Simulation summary

Compound; Symmetry; Case; experiment; Functional; Remark; Result
chalcopyrite copper aluminum sulfide; I-42d, tetragonal; Cr_{Cu}, substitution level 1/10; undoped CuAlS2 (chalcopyrite, I-42d): band gap 3.49 eV; DD-RSH-CAM; -; "calculated largest E_g near the Fermi energy 2.790 eV; calculated occupied-unoccupied gap 2.790 eV; total magnetic moment per cell 5 Bohr magnetons; largest atomic spin magnetic moment 4.129 Bohr magnetons"
AgSrSi; P6_3/mmc, hexagonal; Ca_{Sr}, substitution level 1/8; -; HSE06; -; density of states within about 0.4 eV of the Fermi energy 0.555 states/eV per atom
Ca3Pd4Bi2; C2/m; neutral Pd vacancy (10-fold site), 36-atom cell; -; r2SCAN; -; density of states within about 0.4 eV of the Fermi energy 0.327 states/eV per atom
BaCrO4; Cmcm; -; BaCrO4 (Pnma): volume 15.38 Å³/atom (diffraction); PET-MAD-S 1.6 (machine-learned potential); -; atomic volume 18 A^3/atom
SnZr4C2Se; P-6m2, hexagonal; -; -; r2SCAN; -; density of states within about 0.2 eV of the Fermi energy 0.364 states/eV per atom
NiMoTi4(110) surface; P4/mmm, tetragonal; film thickness 8.7 Å; -; r2SCAN; -; density of states within about 0.2 eV of the Fermi energy 1.258 states/eV per atom
CoTiSi4; R-3m, rhombohedral; -; -; PBEsol; -; lowest ω_opt(Γ) (< 0 if imaginary) 185.8 cm-1
ordered Ba0.5Ca0.5O; Pnma, orthorhombic; Y_{Ba}, substitution level 1/8; -; HSE06; -; substitution energy E_sub 0.3 eV
ordered InAs0.75Sb0.25; P1, triclinic; -; -; r2SCAN; -; "a 6.228 Å; b lattice parameter 7.607 Å; unit cell dimension c 11.65 Å"
SiGe; P-4m2; As substituting for Ge (next to 4 Si), 1 in 32; -; optB88-vdW; doubtful: it includes the strain energy of another functional's geometry; substitution energy E_sub 0.5 eV
Al2Pt9Mg; P4/mmm, tetragonal; V_{Al}^0, 48-atom simulation cell, with respect to the elemental phases; -; HSE06; doubtful: it includes the strain energy of another functional's geometry; formation energy E_f 4.1 eV
NiPdK2H6; P-3m1, trigonal; Ni_{i}^0, periodic cell with 30 atoms; -; HSE06; -; density of states within about 0.4 eV of the Fermi energy 0.089 states/eV per atom
HgZnPd2La; F222, orthorhombic; -; -; LDA; doubtful: it includes the strain energy of another functional's geometry; ΔH_mix relative to LaPd2Zn2 (I4/mmm) and LaPd2Hg2 (I4/mmm) 17.12 meV per atom
AlPtMn(11-20) surface; P6_3/mmc, hexagonal; film thickness 8.6 Å; -; BEEF-vdW; -; "density of states within about 0.2 eV of the Fermi energy 0.713 states/eV per atom; spin polarization near the Fermi level -38.06 %; largest atomic spin magnetic moment 3.617 Bohr magnetons"
TeSO4(010) surface; Ima2, orthorhombic; film thickness 12.3 Å; -; MACE-MPA-0 (machine-learned potential); -; surface energy σ 0.4 J m⁻²
Ga4Mn; R-3m, rhombohedral; -; -; PBEsol+DMFT; -; "maximum long-time d-shell magnetic moment in the paramagnetic phase 0.671 Bohr magnetons; maximum short-time (τ = 0) d-shell moment 1.991 Bohr magnetons"
InZnHf2(110) surface; P4/mmm, tetragonal; film thickness 10.7 Å; -; HISS; -; work function 4.1 eV
RhMo3; Pm-3n, cubic; -; -; PET-OMat-S (machine-learned potential); -; "isotropic shear modulus μ (Hill approximation) 79.76 GPa; VRH Young's modulus 215.7 GPa; elastic constant C11 379.7 GPa; elastic constant C12 175.8 GPa; elastic constant C44 67.63 GPa; ν_VRH 0.352"
Al3PtNb2; P6_3/mmc, hexagonal; -; -; MACE-MPA-0 (machine-learned potential); -; formation energy -0.7 eV atom⁻¹
Ba5InSi2; Fmmm; Al substituting for In, 1 in 4; -; HSE06; -; density of states within about 0.4 eV of the Fermi energy 0.687 states/eV per atom
Zn4Sc3Si2(10-10) surface; P-62m, hexagonal; film thickness 11.1 Å; -; r2SCAN+D3(BJ)-ATM; -; surface energy σ 1.8 J m⁻²
Al2GaN3(100) surface; C2/m, monoclinic; film thickness 18.5 Å; Al2GaN3 (alloy, P63mc): band gap 4.87 eV (film, optical transmittance and reflectance); HSE06; -; calculated band-gap energy 3.2 eV
TiScP(100) surface; P4/nmm, tetragonal; film thickness 13.0 Å; -; HSE06; -; density of states within about 0.2 eV of the Fermi energy 0.727 states/eV per atom
Ni7Co; P-6m2, hexagonal; V_{Ni}^0 (site 2 of 3), 24-atom host supercell, Ni-rich regime; -; optPBE-vdW; doubtful: it includes the strain energy of another functional's geometry; formation energy E_f 1.1 eV
Ir3La8(0001) surface; R-3, rhombohedral; film thickness 8.1 Å; -; r2SCAN; -; work function 2.3 eV
VTi7C4; R3m, rhombohedral; -; -; PBEsol; -; bulk modulus K 147 GPa
rock-salt scandium monosulphide; -; Se_{S}, Se doping level: 12.5%; -; LDA; -; density of states within about 0.4 eV of the Fermi energy 0.485 states/eV per atom
ZrMn2CSi; Cmcm, orthorhombic; -; -; r2SCAN; -; "density of states within about 0.4 eV of the Fermi energy 0.543 states/eV per atom; spin polarization near the Fermi level 6.03 %; largest atomic spin magnetic moment 1.580 Bohr magnetons"
Pb2SrTe2Se; C2/m, monoclinic; -; -; MACE-MPA-0 (machine-learned potential); -; bulk modulus K 38 GPa
ordered Hg0.5Zn0.5Se; -; (100)-oriented film, approximately 11 Å in thickness, {10-10}-oriented in the parent hexagonal frame, tellurium in place of the outermost selenium; -; HSEsol; -; calculated smallest direct gap 1.169 eV
In3Sc2Y2N7; C2/m, monoclinic; V_{Sc}^0, 42-atom simulation cell, with respect to the elemental phases; -; r2SCAN; -; formation energy E_f 10.1 eV
ordered K0.5Na0.5TlO(010) surface; Cm, monoclinic; film thickness 7.1 Å; -; r2SCAN; -; surface energy σ 0.3 J m⁻²